{"compound": "tetragonal SnCu₂MgTe₄", "space_group": "P4̄2m", "method": "PET-MAD-S 1.6 (machine-learned potential)", "cell volume per atom [Å^3/atom]": 30.0}
{"compound": "Cr2Co", "space_group": "Fd-3m", "method": "PET-OMat-S (machine-learned potential)", "cell volume per atom [Å^3/atom]": 11.5}
{"compound": "trigonal Cd₂Ag₂ScLaP₄", "space_group": "P3m1", "system": "m/n superlattice, m = 1, n = 1", "method": "r2SCAN", "cell volume per atom [Å^3/atom]": 20.9}
{"compound": "orthorhombic GaCoFeMn", "space_group": "Pmm2", "system": "m/n superlattice, m = 2, n = 2", "method": "PBEsol", "remark": "doubtful", "cell volume per atom [Å^3/atom]": 11.4}
{"compound": "TaCoNiAl", "space_group": "R-3m", "system": "2 + 2 superlattice", "method": "r2SCAN", "cell volume per atom [Å^3/atom]": 13.1}
{"compound": "Nb2NiPt", "space_group": "Pmm2", "system": "3 + 3 superlattice", "method": "r2SCAN", "cell volume per atom [Å^3/atom]": 15.2}
{"compound": "trigonal BeMgCa₂Sb₂H₂", "space_group": "P3m1", "system": "m/n superlattice, m = 3, n = 3", "method": "r2SCAN", "cell volume per atom [Å^3/atom]": 20.0}
{"compound": "Mg2PN3", "space_group": "Cmc21", "method": "PBEsol", "cell volume per atom [Å^3/atom]": 10.8, "expt.": "volume = 10.87 Å³/atom (diffraction)"}
{"compound": "CdSbP", "space_group": "R3m", "method": "HSE06", "cell volume per atom [Å^3/atom]": 23.6}
{"compound": "orthorhombic RhNiY₂", "space_group": "Pmma", "system": "m/n superlattice, m = 1, n = 1", "method": "r2SCAN+rVV10", "cell volume per atom [Å^3/atom]": 21.4}
{"compound": "trigonal Zr₂Hf₂C₂SeS", "space_group": "P3m1", "system": "m/n superlattice, m = 2, n = 2", "method": "N12", "cell volume per atom [Å^3/atom]": 14.9}
{"compound": "tetragonal BiIn₂As", "space_group": "P4̄m2", "method": "PBEsol", "cell volume per atom [Å^3/atom]": 32.9}